hexagonal TiSSe in P6_3mc, nanosheet, 4L
functional: PBE+D3(BJ)
remark: doubtful
E_vac − E_VBM: 5.8 eV

monoclinic WSSe in C2/m
functional: HSE06@PBE
theoretical energy band gap: 1.3 eV
observed: WSSe (P3m1): optical gap = 1.89 eV (film, 1 layer, 4 K, reflectance contrast and photoluminescence)

β-Hg in I4/mmm, (100) face, film thickness 13.3 Å
functional: PBEsol
density of electronic states g(E) within roughly 0.2 eV on either side of the Fermi level: 0.197 states/eV per atom

monoclinic CaY2Te2Se2 in P2/m
functional: HSE06
theoretical energy band gap: 1.7 eV

monoclinic Ti5Nb in Cm, (010) face, film thickness 5.7 Å
functional: PBE
surface energy σ: 1.9 J/m2

monoclinic ordered InSe0.75S0.25 in Cm, nanosheet, 1L
functional: PBE+D3(BJ)
average distance from each atom to its closest neighbor: 2.616 Å
thickness d from the bottommost to the topmost atom: 5.436 Å
lattice parameter a: 3.988 Å
unit-cell edge length b: 6.903 Å

orthorhombic MgCd2S3 in Pmn2_1, (100) face, film thickness 6.1 Å
functional: r²SCAN
average distance from each atom to its closest neighbor: 2.440 Å
slab thickness between the outermost nuclei: 4.451 Å
shortest interatomic contact: 2.365 Å

rhombohedral CrCl3 in R-3, sheet, 2 layers
functional: LDA
electron affinity: 5.2 eV

La2CCl in R-3m, neutral Cl vacancy, 28-atom cell
functional: LAK
density of electronic states g(E) within roughly 0.4 eV on either side of the Fermi level: 0.443 states/eV per atom

monoclinic Y2Bi2Se3Te3 in Cm
functional: PBE+D3(BJ)
mh* (harmonic average over directions): 0.377 m_0

orthorhombic MoGeSi in Pmn2_1, (100) face, film thickness 6.7 Å
functional: LDA
density of electronic states g(E) within roughly 0.2 eV on either side of the Fermi level: 0.359 states/eV per atom

TiTaCN in R3m
functional: AM05
density of electronic states g(E) within roughly 0.4 eV on either side of the Fermi level: 0.325 states/eV per atom

tetragonal BaNi2P2 in I4/mmm, (100) face, film thickness 5.9 Å
functional: LDA
work function: 3.6 eV

BiSbSeTe2, nanosheet
functional: PBEsol
remark: doubtful
E_vac − E_VBM: 5.4 eV

rhombohedral Li3Ga2 in R-3m, (0001) face, film thickness 4.6 Å
functional: r²SCAN+D3(BJ)
work function: 2.7 eV

tetragonal ScPO4 in I-4, (100) face, film thickness 5.7 Å
functional: PBE0
electron affinity: 2.0 eV

chalcopyrite AgAlSe2 in I-42d
functional: PBEsol
mean atomic volume: 24 Å³ per atom
observed: volume = 23.83 Å³/atom (diffraction)

bromellite (BeO), (10-10) face, film thickness 18.7 Å
functional: HSE06@PBE
theoretical lowest direct band-gap energy E_dir: 7.423 eV
observed: bulk BeO (wurtzite, P63mc): band gap = 10.5 eV (approximate value)

trigonal CaCd2P2 in P-3m1, Si-on-P substitution (SiP), 1 out of 12
functional: PBE
theoretical maximum gap around the Fermi energy: 0.677 eV
theoretical E_gap (HOMO-LUMO): 0.000 eV
observed: undoped CaCd2P2 (P-3m1): band gap = 1.58 eV (powder, photoluminescence)

rhombohedral CuFe in R-3m, (11-20) face, film thickness 8.7 Å
functional: PBE
work function: 4.0 eV

rhombohedral SnBiSbS4 in R3m
functional: rev-vdW-DF2
theoretical energy band gap: 0.4 eV

trigonal ZrTaNb2N4 in P3m1, (11-20) face, film thickness 7.5 Å
functional: r²SCAN+D3(BJ)-ATM
density of electronic states g(E) within roughly 0.2 eV on either side of the Fermi level: 0.549 states/eV per atom

zinc-blende Sn0.5Ge0.5, (110) face, H-terminated 6.5 Å slab
functional: PBEsol
electron affinity: 3.7 eV

monoclinic NaAgCl2 in P2/m
functional: PBE
lattice parameter a: 6.843 Å
unit-cell edge length b: 4.019 Å
c-axis length: 9.816 Å